Computed values

| compound | symmetry | system | experimental value | functional | remark | result |
|---|---|---|---|---|---|---|
| monoclinic gallium(III) sulfide | Cc, No. 9 | -1.2% isotropic strain within the (001) plane | unstrained Ga2S3 (Cc): volume = 21.34 Å³/atom (294 K, diffraction) | SCAN+rVV10 | doubtful: the cell isn't fully relaxed | volume 21 Å³/atom |
| LuCuSnS3 | P21/m | - | - | SevenNet-l3i5 (machine-learned potential) | - | volume 21 Å³/atom |
| TaVRu2 | P4/mmm | on the lattice of ZrVRu2 | - | HSE06 | - | magnetic moment 0.5 μB/atom |
| monoclinic Mg2Sc2MoWO8 | C2/m, No. 12 | +1.5% strain along [010], no Poisson relaxation | - | PBEsol | not the ground state; without LO-TO splitting | highest zone-center phonon 649 cm-1 |
| triclinic Ti2Sn2Te3SSe4 | P1, No. 1 | - | - | PBEsol | doubtful: the gap is so narrow that the bands may be crossed or inverted | computed smallest direct gap 0.479 eV |
| Hf2TaNb5S12 | P1 | - | - | HSE06 | - | computed band gap 1.1 eV |
| orthorhombic VB (vanadium monoboride) | Pnma, No. 62 | - | - | HSE06 | without LO-TO splitting | highest zone-center phonon 802 cm-1 |
| scheelite hafnium germanate | - | - | - | SevenNet-l3i5 (machine-learned potential) | - | formation energy -2.6 eV/atom |
| rhombohedral tin zirconium chloride SnZrCl6 | R-3, No. 148 | - | - | LDA | doubtful | hole mass (harmonic mean over directions) 1.416 m_e |
| orthorhombic Ba-Ca-Cu-Ag compound BaCaCuAg | Amm2, No. 38 | using the BaCaAuAg cell parameters | - | r2SCAN | - | resistivity at 300 K 29 μΩ cm |
| monoclinic niobium selenide Nb2Se5 | C2/m, No. 12 | - | - | r2SCAN | doubtful: it relaxed to a cell whose proportions differ from the given one's by over 8% | electron effective mass 0.52 m_e |
| TlSe-type In0.5Ga0.5Te | - | - | - | HISS+SOC | - | computed band gap 0.3 eV |
| tetragonal iron tin silicide FeSnSi | I4/mmm, No. 139 | - | - | PBEsol | - | bulk modulus 135 GPa |
| L12 CrNi3 | - | +2% axial strain in the [001] direction | - | MS-PBEl | - | magnetic moment 0.5 μB/atom |
| perovskite potassium zinc fluoride | - | - | thermal conductivity = 5.5 W/(m K) (295 K) | r2SCAN | - | lowest optical phonon at the zone centre (negative if imaginary) 131.9 cm⁻¹; mean lattice thermal conductivity at 300 K 3.287 W/(m K); mean lattice thermal conductivity at 300 K with a single isotope of each element 3.298 W/(m K) |
| trigonal magnesium cadmium mercury sulfide MgCdHg2S4 | P3m1, No. 156 | - | - | HSE06 | - | computed band gap 1.3 eV |